r²SCAN run on rhombohedral Na2LiCu3Si6 (R32) finished: V/N = 22 Å3/atom
DFT-LDA run on orthorhombic CO2 (Cmce), 0.5 GPa finished: shear modulus (VRH average) = 7.86 GPa, polycrystalline Young's modulus (Hill) = 20.80 GPa, Hill-averaged Poisson ratio = 0.323; vs measured: CO2 (Pa-3) at ambient pressure: Poisson's ratio 0.26 (80 K); CO2 (solid, Pa-3) at ambient pressure: Young's modulus 13.12 GPa (80 K)
GGA-PBEsol run on NbMoCo (Cm), I4mm order finished: cell length a = 3.794 Å, unit cell dimension b = 3.788 Å, cell length c = 6.226 Å, density ρ = 9.656 g/cc, nearest-neighbor distance averaged over all atoms = 2.591 Å
rev-vdW-DF2 run on rhombohedral K5AuAs2 (R-3m) (remark: doubtful: it includes the strain energy of another functional's geometry) finished: formation energy = -0.5 eV atom⁻¹